Formula  Space group  System  Theory  Remark  Result  lab value
CsBO2  R-3c  -  DFT (r2SCAN)  -  magnetic moment per atom 0.00 μB/atom  -
Ga3 Hf3 Sb3 Ti7  P$\bar{6}$2m  -  DFT (r2SCAN)  -  E$_{f}$ -0.56 eV/atom  -
Al3 Si2 Sr3  Cmcm  -  DFT (r2SCAN)  -  mean atomic volume 26.9 Å³/atom  -
ZB GaAs  -  -  hybrid DFT (HSE06)  -  E$_{f}$ -0.45 eV/atom  formation enthalpy = -71 kJ/mol (298 K)
Li7 O16 Ta5  P1  spin polarization neglected  r2SCAN+U  -  mean atomic volume 10.9 Å³/atom  -
Ca7 N9 Nb1 Si2  P2$_{1}$/m  -  DFT (r2SCAN)  -  magnetic moment per atom 0.00 μB/atom  -
La16FeO16Se3S8  Cm  -  r2SCANh  -  mean atomic volume 20.6 Å³/atom  -
Ge1 O3 Zn1  Pnma  -  hybrid DFT (HSE06)  -  theoretical E$_{g}$ (direct) 3.97 eV  -
Ca2AuSn  P4/mmm  (110) surface  the study of adsorption in BEEF-vdW (on RPBE's structures)  -  BEEF-vdW ensemble uncertainty in the H adsorption energy 0.16 eV; Bayesian error estimate for the CO adsorption energy (BEEF-vdW) 0.19 eV; BEEF-vdW ensemble uncertainty in the adsorption energy difference between H and CO 0.11 eV  -
Ag1 In2 Sb1 Te2  I$\bar{4}$m2  -  r2SCAN+rVV10  -  modulus of rigidity 16 GPa; Young's modulus (Y) 43 GPa  -
Li5NbO5  C2/m  -  DFT (r2SCAN)  -  magnetic moment per atom 0.00 μB/atom  -
Ge3 Se2 Te1(11$\bar{2}$0) surface  P3m1  -  band alignment in G0W0 (on r2SCAN's bands)  a learned potential puts a cut that couldn't be used 0.06 J/m² lower  G0W0 ionization potential 5.17 eV; electron affinity χ of the lowest-energy surface from G_0W_0 4.41 eV  -
Ca3 La1 Pd4(001) surface  P4/mmm  slab: large  RPBE  -  DFT (RPBE) adsorption energy for S* -3.00 eV  -
Lu7Bi8AlO32  C2  (111) surface  DFT (r2SCAN)  -  surface energy 1.01 J/m^2  -
AgGa3As2Te2  P-4m2  -  r2SCAN+rVV10  -  magnetic moment per atom 0.00 μB/atom  -
C6 Mn2 Tb3  P6$_{3}$/m  -  DFT (r2SCAN)  -  calculated density 7.68 g/cm³; formation energy ΔE$_{cp}$ relative to the most competing phases 13 meV atom⁻¹; density of states at the Fermi level 0.19 per eV per atom  -
Cs12 Hg11 Pb1 Sb12 Se36  Cm  -  hybrid DFT (HSE06)  -  theoretical E$_{g}$ 1.88 eV  -
Mn2 O6 Sr3  I4/mmm  -  DFT (r2SCAN)  -  mean atomic volume 13.3 Å³/atom  -
Ca1 H1 I1 Se1  P6$_{3}$mc  -  r2SCAN+rVV10  -  E$_{f}$ -1.24 eV/atom  -
K3AuTe  Pnma  -  DFT (r2SCAN)  -  mean atomic volume 39.2 Å³/atom  -
pseudowollastonite-type SrGeO$_{3}$  -  -  DFT (r2SCAN)  -  calculated density 4.32 g/cm³; formation energy ΔE$_{cp}$ relative to the most competing phases 5 meV atom⁻¹; cohesive energy 5.32 eV/atom  SrGeO3 (triclinic, P-1): density = 4.47 g/cm³ (direct density measurement)
Ga4 La1 Y2  Immm  -  DFT (r2SCAN)  -  bulk modulus B 72 GPa  -
Ni8ZnSi2  Immm  -  DFT (r2SCAN)  -  E$_{f}$ -0.32 eV/atom  -
O9 Te2 V2  Fdd2  -  hybrid DFT (HSE06)  -  theoretical E$_{g}$ 3.59 eV  optical gap = 2.0 eV (roughly, from the cutoff near 620 nm, at an unstated temperature, by optical transmission, on a single crystal)
GaTi3N4  Pm-3m  -  r2SCAN+rVV10  -  magnetic moment per atom 0.00 μB/atom  -
O4 Pd3 Tl1  Fm$\bar{3}$m  -  DFT (r2SCAN)  -  calculated density 8.76 g/cm³; formation energy ΔE$_{cp}$ relative to the most competing phases -95 meV atom⁻¹; cohesive energy 3.93 eV/atom  density = 8.74 g/cm³ (cubic)
S1 Ta1 Te1  P2$_{1}$/m  -  DFT (r2SCAN)  -  mean atomic volume 24.8 Å³/atom  -
Al1 Ga2 In1 O6  C2/c  -  r2SCANh  -  mean atomic volume 10.9 Å³/atom  -
As1 Cu1 Te1  Pnma  -  r2SCANh  -  mean atomic volume 24.6 Å³/atom  -
C2 Nb1 Ti2(0001) surface  R$\bar{3}$m  -  DFT (r2SCAN)  -  work function Φ 3.88 eV  -
Hf6 O35 Sr24 Te1  P1  -  hybrid DFT (HSE06)  -  theoretical E$_{g}$ 4.03 eV  -
B1 Ba1 F2 Ga1 O3  P6$_{3}$/m  -  DD-r2SCANH with spin-orbit coupling  -  theoretical E$_{g}$ 9.37 eV  -